According to GGA-PBE, face-centered cubic ruthenium has a DOS near E_F (about ±0.2 eV) of 1.052 states/eV per atom, an avg. Fermi velocity v_F of 6.948 10⁵ m/s, a G_Hill of 190.4 GPa, a modulus of elasticity (Hill average) of 474.5 GPa, an elastic tensor component C11 of 481.5 GPa and an elastic tensor component C12 of 226.2 GPa. In experiments on Ru (P63/mmc), the shear modulus is 176 GPa and the Young's modulus is 414 GPa (static).

At the r²SCAN level, orthorhombic Ti2Au3In3 intermetallic (space group Amm2) (using the Hf2Au3In3 cell parameters) shows a DOS near E_F (about ±0.2 eV) of 0.625 states/eV per atom.

At the PW91 level, cubic TiAu intermetallic (space group Pm-3m) (using the TiZn cell parameters) shows a DOS near E_F (about ±0.2 eV) of 1.276 states/eV per atom, an avg. Fermi velocity v_F of 2.912 10⁵ m/s, a spin polarization P close to the Fermi level of 24.89 % and a max. atomic spin moment m_s of 0.611 Bohr magnetons. As measured, TiAu (Pmma) has an ordered moment of 0.15 μB (for Ti, at 2 K, by neutron diffraction, on a polycrystal).

At the PW91 level, tetragonal CoCuAl2 intermetallic (space group P4/mmm) (2.5 GPa) shows a DOS near E_F (about ±0.2 eV) of 0.402 states/eV per atom, an avg. Fermi velocity v_F of 5.322 10⁵ m/s, a spin polarization P close to the Fermi level of 1.48 % and a max. atomic spin moment m_s of 0.435 Bohr magnetons.

At the GGA-PBEsol level, In2AlP2Sb (space group P3m1) (remark: doubtful) shows a DOS near E_F (about ±0.2 eV) of 0.052 states/eV per atom.

At the GGA-PBEsol level, hexagonal SrPbP (strontium lead phosphide) (space group P-6m2) shows a DOS near E_F (about ±0.2 eV) of 0.338 states/eV per atom and an avg. Fermi velocity v_F of 6.561 10⁵ m/s.

According to LDA, trigonal TaWCrC (tantalum tungsten chromium carbide) (space group P-3m1) (-1.2% uniaxial strain parallel to [0001]) has a DOS near E_F (about ±0.2 eV) of 0.784 states/eV per atom, a ΔE vs. the undeformed cell of 2.248 meV atom⁻¹ and a σ_uniaxial (tensile > 0) of -4.238 GPa.

At the LDA level, HfZn2Ga (space group P4/mmm) shows a DOS near E_F (about ±0.2 eV) of 0.275 states/eV per atom and an avg. Fermi velocity v_F of 7.229 10⁵ m/s.

According to GGA-PBE, trigonal CaCuAlSb2 (calcium copper aluminum antimonide) (space group P3m1) (biaxially strained by +1.5% in the (0001) plane) has a DOS near E_F (about ±0.2 eV) of 0.091 states/eV per atom.

According to GFN1-xTB (tight binding), hexagonal niobium diselenide (space group P63/mmc) has a DOS near E_F (about ±0.2 eV) of 1.460 states/eV per atom.

At the r²SCAN level, tetragonal Li2FeCuO4 (lithium iron copper oxide) (space group I-4m2) shows a DOS near E_F (about ±0.2 eV) of 0.248 states/eV per atom, a spin polarization P close to the Fermi level of -9.60 % and a max. atomic spin moment m_s of 3.464 Bohr magnetons.

At the PW91 level, hexagonal Co2PI (space group P-6m2) shows a DOS near E_F (about ±0.2 eV) of 0.862 states/eV per atom and an avg. Fermi velocity v_F of 2.764 10⁵ m/s.